* Ca3Zn (space group P4/mmm, no. 123): SevenNet-l3i5 (machine-learned potential) atomic volume 33.3 Å3/atom
* BaAuSi (space group P-6m2, no. 187): r2SCAN meta-GGA atomic volume 27.2 Å3/atom
* In2NbVO8 (space group Amm2), 1 + 1 superlattice: PET-OMAD-S (machine-learned potential) atomic volume 14.2 Å3/atom
* CuNi (space group P-6m2, no. 187), 3 + 3 superlattice: SOGGA atomic volume 10.7 Å3/atom
* Li4SiGeTe6 (space group Pmm2, no. 25), 2 + 2 superlattice: r2SCAN meta-GGA atomic volume 30.0 Å3/atom
* BaAg2SbAs (space group P4/mmm, no. 123), 2 + 2 superlattice: MACE-MPA-0 (machine-learned potential) atomic volume 26.0 Å3/atom
* beta-RbCuC2: HSE06 hybrid DFT atomic volume 25.9 Å3/atom; vs measured: volume = 24.47 Å³/atom (diffraction)
* lithium niobite (LiNbO2): HSE06 hybrid DFT atomic volume 9.4 Å3/atom; vs measured: volume = 9.66 Å³/atom (diffraction)
* Ta3Ti3Ge2 (space group R-3, no. 148), 2 + 2 superlattice: r2SCAN meta-GGA atomic volume 16.5 Å3/atom
* Ti3Zn (space group Pm-3m, no. 221): GGA-PBEsol atomic volume 15.5 Å3/atom
* Ti6MoFe (space group Pm-3, no. 200): MACE-MPA-0 (machine-learned potential) atomic volume 15.4 Å3/atom
* Hf2Sn2S7Te (space group Cm, no. 8): rev-vdW-DF2 atomic volume 24.1 Å3/atom